| Crystal | Space group | Case | expt. | Theory | Mean atomic volume [Å³/atom] |
|---|---|---|---|---|---|
| TaAg | P4/nmm | - | - | DFT (LDA) | 16.8 |
| ordered In$_{0.25}$Al$_{0.75}$N | Cm | -3% uniaxial strain along [010] | - | PET-MAD-S 1.6 (machine-learned potential) | 11.4 |
| FeCo$_{9}$ | P-6m2 | - | - | PET-OMat-S (machine-learned potential) | 10.8 |
| MnAs$_{4}$ | P-1 | - | - | DFT-PBEsol | 17.8 |
| CsAgF3 | I4/mcm | +2.4% biaxial strain in the (001) plane | unstrained CsAgF3 (I4/mcm): volume 17.94 Å³/atom (diffraction) | vdW-DF-cx | 17.9 |
| ordered SrZr$_{0.5}$Ti$_{0.5}$O$_{3}$ | Pmm2 | - | - | MACE-MPA-0 (machine-learned potential) | 13.8 |
| LaTiAl$_{2}$O$_{6}$ | R32 | at 8 GPa | - | DFT-PBE | 10.0 |
| TaWMoP$_{3}$ | Cm | -2% biaxial strain in the (100) plane | - | PET-MAD-S 1.6 (machine-learned potential) | 14.5 |
| PdPb$_{4}$ | Ccce | +0.5% uniaxial strain along [010] | - | EAM (force field) | 28.9 |
| PtPdNi$_{2}$ | R3m | - | - | EAM (force field) | 13.0 |
| Fe$_{2}$Ga | Cmmm | at 3 GPa | - | MACE-MPA-0 (machine-learned potential) | 12.7 |
| ordered PbZr$_{0.5}$Ti$_{0.5}$O$_{3}$ | P4mm | - | - | PET-OMat-S (machine-learned potential) | 14.3 |
| ordered InSe$_{0.125}$S$_{0.5}$Te$_{0.375}$ | Cmm2 | +1.5% uniaxial strain along [001] | - | DFT-PBEsol | 27.3 |
| ordered KTa$_{0.5}$Nb$_{0.5}$O$_{3}$ | R3m | +1.5% biaxial strain in the (0001) plane | - | PET-OMat-S (machine-learned potential) | 13.7 |
| beta-GaSe | - | at 0.5 GPa | GaSe (P63/mmc) at ambient pressure: volume 24.13 Å³/atom (diffraction) | PET-OMAD-S+D3(BJ) (machine-learned potential) | 22.6 |
| β-WC | - | - | WC (P-6m2): volume 10.38 Å³/atom (diffraction) | r2SCAN+SOC | 10.4 |